Computed values

| formula | space group | experiment | functional | remark | V/N [Å3/atom] |
|---|---|---|---|---|---|
| Mg2CoAs2O8 | P-1 | - | MACE-MPA-0 (machine-learned potential) | - | 12.7 |
| Ni2CuTe2S4 | Cm | - | HSE06+D3(BJ) | - | 16.4 |
| Tl3CdSb | P2_1/m | - | HISS | - | 28.5 |
| Mg2SeBr2 | C2/m | - | PBEsol+D3(BJ) | - | 22.7 |
| PtRhNiAl3 | I4/mmm | - | OFR2 | - | 13.0 |
| Li8Rh4AlGa3 | P-43m | - | SCAN+rVV10 | doubtful: the cell isn't fully relaxed | 12.8 |
| Mg2SbAsSe6 | R3 | - | PET-OMAD-S+D3(BJ) (machine-learned potential) | - | 23.2 |
| VB | P2_1/m | VB (Cmcm): volume 9.43 Å³/atom (diffraction) | MACE-MPA-0 (machine-learned potential) | - | 9.2 |
| Ti2Pd3Ag | P4/mmm | - | MACE-MPA-0 (machine-learned potential) | - | 16.2 |
| ScAlGe | C2/m | - | PET-OMAD-S (machine-learned potential) | - | 17.7 |
| Sc3Ru2Ga | P4/mmm | - | PET-MAD-S 1.6 (machine-learned potential) | - | 17.1 |
| BaPdO3 | C2/m | - | r²SCAN+rVV10 | - | 14.6 |